Computed values

## TaNbMo2 (Pmmm), -3% biaxial strain in the (010) plane, other dimensions held
DFT-PBEsol results
density of electronic states g(E) within roughly 0.2 eV on either side of the Fermi level: 0.588 states/eV per atom
mean carrier speed at the Fermi energy: 7.624 10⁵ m/s
strain energy per atom: 51.26 meV/atom
average in-plane stress (σxx + σyy)/2 (tensile > 0): -18.21 GPa

## TlLaIn2Cl6 (R3)
B3PW91 results
calculated Eg^dir: 5.203 eV

## Mn2Ir4GaAl (P4/mmm)
DFT-HSE06 results
total magnetic moment per atom: 1.08 μ_B/atom

## β-Co
AM05 results
density of electronic states g(E) within roughly 0.2 eV on either side of the Fermi level: 1.111 states/eV per atom
mean carrier speed at the Fermi energy: 3.835 10⁵ m/s
spin polarization around the Fermi energy: -73.59 %
maximum local spin moment: 1.664 μB
experiment: Co (cubic close-packed (fcc), nanocrystalline, Fm-3m): ordered moment 1.8 μB (film, 21.6 nm, for Co, 300 K, SQUID magnetometry)

## Hf2CoCu3Al2 (P3m1), -1.6% uniaxial strain along [11-20]
DFT-r2SCAN results
lattice parameter along the a axis: 4.131 Å
c: 8.011 Å
density: 9.364 g/cm3
mean nearest-neighbour distance: 2.496 Å
smallest first-neighbour distance of copper: 2.456 Å
largest Cu–ligand distance in the first coordination shell: 2.793 Å

## LaNbO4 (I41/amd)
DFT-r2SCAN results
elastic stiffness coefficient c33: 252.3 GPa
elastic stiffness coefficient c44: 32.10 GPa
Hill-averaged Poisson ratio: 0.359
speed of sound (longitudinal, polycrystalline): 5.756 km/s
shear sound speed (polycrystalline): 2.701 km/s
Debye characteristic temperature from elastic data: 355.8 K

## SbCl5 (P63/mmc)
DFT (LDA) results
ΔHf: -0.80 eV atom⁻¹

## Sc2C (P-3m1), -2.25% biaxial strain in the (0001) plane
DFT-HSE06 results
average volume per atom: 17.2 A^3/atom

## spinel ZnGa2O4 (Fd-3m), +1.6% uniaxial deformation along [001]
PET-OMAD-S (machine-learned potential) results
average volume per atom: 10.4 A^3/atom

## CeNiAs2 (P4/nmm)
PET-OMat-S (machine-learned potential) results
ΔHf: -0.90 eV atom⁻¹

## SrV2O5 (Pmmn)
DFT-PBEsol results
lattice parameter along the a axis: 3.682 Å
unit-cell edge length b: 11.17 Å
c: 5.064 Å
density: 4.299 g/cm3
mean nearest-neighbour distance: 1.858 Å

## Zn3HgSSe3 (Pm)
DFT-HSE06 results
density: 5.812 g/cm3
mean nearest-neighbour distance: 2.439 Å
lattice parameter along the a axis: 6.689 Å
unit-cell edge length b: 4.044 Å
c: 7.031 Å
conventional-cell β: 90.00 deg

## KHgPS4 (I-4)
AM05 results
calculated Eg^dir: 2.431 eV

## C26H12S8 (P-1)
rVV10 results
ΔHf: 0.04 eV atom⁻¹

## ordered Hf0.25Zr0.75O2 (I-42m), +1.5% (100) biaxial strain
DFT-r2SCAN results
c: 10.58 Å
density: 6.990 g/cm3
mean nearest-neighbour distance: 2.062 Å
smallest first-neighbour distance of oxygen: 2.045 Å
largest O–ligand distance in the first coordination shell: 2.088 Å
strain along the (100) plane normal: -0.622 %

## C14H16Ag2N6O8 (P-1), at a pressure of 2 GPa
PET-OMAD-S+D3(BJ) (machine-learned potential) results
average volume per atom: 8.7 A^3/atom
experiment: C14H16Ag2N6O8 (P-1) at ambient pressure: volume 9.93 Å³/atom (173 K, diffraction)